Computed values

[HSE] Mg4CdTe5 (P3m1): theoretical minimum vertical gap between the valence and conduction bands = 2.49 eV
[HSE] Al4C2SeS (I-4, #82): theoretical minimum vertical gap between the valence and conduction bands = 2.29 eV, theoretical band-gap energy (incl. SOC) = 2.25 eV
[HSE] Hg2ZnS3 (Cmc21, #36): theoretical minimum vertical gap between the valence and conduction bands = 1.26 eV
[HSE] Sr2InTaO6 (I4/m): theoretical minimum vertical gap between the valence and conduction bands = 5.95 eV, crystal density = 7.03 g/cm^3, energy relative to the most stable decomposition products = 8 meV atom⁻¹; vs lab value: Sr2InTaO6 (P21/c): band gap 3.84 eV (powder, diffuse reflectance)
[PBE0] BaLu2O4 (Pnma, #62): theoretical minimum vertical gap between the valence and conduction bands = 5.46 eV, theoretical band-gap energy (incl. SOC) = 5.43 eV, crystal density = 8.78 g/cm^3, energy relative to the most stable decomposition products = -1 meV atom⁻¹
[HSE] alpha-GeSe (Pnma): theoretical minimum vertical gap between the valence and conduction bands = 1.36 eV; vs lab value: smallest direct gap 1.21 eV (orthorhombic layered, 300 K, photoreflectance)
[HSE] β-Gd2B4O9: theoretical minimum vertical gap between the valence and conduction bands = 7.27 eV
[r2SCAN+U] trirutile Cr2TeO6: theoretical minimum vertical gap between the valence and conduction bands = 2.15 eV, theoretical band-gap energy (incl. SOC) = 2.16 eV